Computed values

Q: What does PBEsol give for ZrTaNb2N4 in P-6m2, hexagonal?
A: The bulk modulus is 325 GPa.

Q: What does PBEsol give for cubic KSF in Fm-3m, cubic?
A: The isotropic shear modulus μ (Hill approximation) is 10.93 GPa, the Young's modulus E in the Hill approximation is 28.27 GPa, the single-crystal elastic constant C11 is 36.17 GPa, the single-crystal elastic constant C12 is 16.05 GPa and the single-crystal elastic constant C44 is 11.56 GPa.

Experiment gives unstrained ZnSe (zincblende, F-43m) a band gap of 2.7 eV (298 K).
Q: What does HSEsol give for zinc monoselenide (biaxial ε∥ = -2%, (111) plane)?
A: The computed smallest direct gap is 2.399 eV.

Q: What does PBEsol give for HfZr2CN2 in I4mm, tetragonal?
A: The cell volume per atom is 12 A^3/atom.

Q: What does PBEsol give for tantalum monophosphide in I41md, tetragonal?
A: The single-crystal elastic constant C44 is 119.3 GPa, the ν_VRH is 0.264, the longitudinal sound speed in the polycrystalline material is 5.813 km/s, the polycrystalline shear wave velocity is 3.293 km/s and the elastic Debye temperature θD is 437.6 K.

Task: estimate the PBEsol on HSE06 bands with spin–orbit coupling result for Na2HgO2 in I4/mmm (-4.5% biaxial strain in the (001) plane).
Answer: electron mobility averaged over all directions at room temperature 26.49 cm² V⁻¹ s⁻¹, electron mobility at room temperature averaged over directions in the strained plane 39.08 cm² V⁻¹ s⁻¹ and electron drift mobility at room temperature, perpendicular to the strain plane 1.301 cm² V⁻¹ s⁻¹

Measurements on PtAl2 (Fm-3m) find a volume of 17.20 Å³/atom (diffraction).
Task: estimate the r²SCAN result for CaF2-type platinum dialuminide.
Answer: cell volume per atom 17 A^3/atom

Experiment gives TiCoSb (F-43m) a highest zone-centre phonon of 264 cm⁻¹ (half-Heusler, 300 K, Raman spectroscopy).
Q: What does AM05 give for half-Heusler titanium cobalt antimonide in F-43m, cubic (remark: doubtful: the differences between the cells may be largely numerical noise or rounding; without LO-TO splitting)?
A: The highest optical phonon frequency at Γ is 262 cm⁻¹.

Experiment gives K (Im-3m) a volume of 71.77 Å³/atom (66 K, diffraction).
Q: What does PBE+D4 give for bcc elemental potassium?
A: The cell volume per atom is 71 A^3/atom.

Q: What does HSE06@PBE give for BaCdF4 in P4/mmm?
A: The computed Eg is 6.0 eV.

Q: What does PBEsol give for β-brass (CuZn) (biaxial ε∥ = +2%, (111) plane)?
A: The density of states within about 0.2 eV of the Fermi energy is 0.248 states/eV per atom, the average band velocity magnitude at EF is 13.23 10⁵ m/s, the isotropically averaged Drude plasma energy is 9.682 eV, the in-plane Drude plasma frequency is 9.660 eV, the c-axis Drude plasma frequency is 9.727 eV and the orientation-averaged ρλ product is 7.105 10⁻¹⁶ Ω m².

Task: estimate the PET-OMat-S (machine-learned potential) result for α-quartz SiO2 in P3121 (-1% biaxial strain in the (0001) plane).
Answer: strain energy Es 0.797 meV per atom and ⟨σ∥⟩ (tension positive) -0.981 GPa

Experimentally, ScCuO2 (R-3m) has an optical gap of 3.88 eV (3-layer polytype, powder, UV-vis absorption spectra).
Q: What does HSE03 give for delafossite ScCuO2 in R-3m, rhombohedral?
A: The computed smallest direct gap is 3.417 eV.

Experiment gives LiI (Fm-3m) a shear modulus of 10.89 GPa (rock salt, single crystal, 295 K, Hill average of single-crystal constants, ultrasonic pulse), a Young's modulus of 27.45 GPa (NaCl structure, polycrystal, 298 K, Voigt-Reuss-Hill average of single-crystal constants, from single-crystal elastic constants), a C11 of 28.5 GPa (NaCl type, 298 K, adiabatic), a C12 of 14 GPa (single crystal, 298 K) and a C44 of 13.5 GPa (single crystal, 298 K).
Task: estimate the PBEsol result for LiI in Fm-3m.
Answer: isotropic shear modulus μ (Hill approximation) 15.06 GPa, Young's modulus E in the Hill approximation 36.99 GPa, single-crystal elastic constant C11 42.75 GPa, single-crystal elastic constant C12 12.67 GPa, single-crystal elastic constant C44 15.07 GPa and highest zone-center phonon frequency of the computed cell 173.1 cm⁻¹

In experiments on unstrained CuInSe2 (I-42d), the band gap is 1.0 eV.
Task: estimate the r²SCAN result for CuInSe2 in I-42d (on the lattice of CuInS2).
Answer: computed smallest direct gap 0.485 eV

In experiments on Li3Sb (Fm-3m), the smallest direct gap is 3.1 eV (film, optical).
Task: estimate the HSE06@PBE result for β-trilithium antimonide.
Answer: computed smallest direct gap 3.194 eV

Q: What does PBEsol give for hexagonal lanthanum oxysulphide in P-3m1, trigonal (+2.4% (0001) biaxial strain, out-of-plane dimension fixed)?
A: The electron band mass is 0.94 m₀.

Task: estimate the PET-OMAD-S (machine-learned potential) result for Hf2CN in P4/mmm, tetragonal.
Answer: bulk modulus 246 GPa

Q: What does HSE06@PBE give for B2AsSb in P-4m2 (+3% biaxial strain in the (100) plane, other dimensions held)?
A: The computed Eg is 1.2 eV.

Task: estimate the GFN1-xTB (tight binding) result for gallium monophosphide (-3% (111) biaxial strain, out-of-plane dimension fixed).
Answer: strain energy Es 23.25 meV per atom and ⟨σ∥⟩ (tension positive) -5.915 GPa

Experiment gives CdCl2 (R-3m) at ambient pressure a band gap of 6.4 eV (single crystal, near-normal-incidence reflectance).
Task: estimate the PBE+D3 result for cadmium dichloride in R-3m, rhombohedral (pressure: 6 GPa).
Answer: computed Eg 3.5 eV

Task: estimate the PBEsol result for HfZrCN in P3m1, trigonal.
Answer: bulk modulus 249 GPa

Task: estimate the PBEsol result for ordered Cs0.75Na0.25F in Pm-3m, cubic (remark: doubtful: the cell and its end members may not have kept one structure).
Answer: mixing enthalpy with respect to Fm-3m CsF and Fm-3m NaF 129.1 meV per atom

Task: estimate the HSE06@PBE result for defect chalcopyrite HgAl2Se4.
Answer: computed Eg 2.4 eV